First-principles data

Formula; Symmetry; Case; Method; Remark; Result; lab value
GeVCSn; P3m1, trigonal; -; PET-OMat-S (machine-learned potential); -; bulk modulus B0 65 GPa; -
MgHg3Ge2Se8; C2; +1.6% biaxial strain in the (001) plane, other dimensions held; DFT (PBE); -; "average distance from each atom to its closest neighbor 2.500 angstrom; shortest Mg nearest-neighbour distance 2.635 angstrom; longest Mg–neighbour distance in the first coordination sphere 2.639 angstrom"; -
WCrO6; P4/mmm; -2% biaxial strain in the (001) plane; WC; doubtful; maximum local spin moment 0.134 μ_B; -
rammelsbergite (NiAs2); Pnnm; -0.8% biaxial strain in the (001) plane; DFT (PBEsol); -; volume per atom 15.9 Å^3/atom; unstrained NiAs2 (Pnnm): volume = 16.29 Å³/atom (diffraction)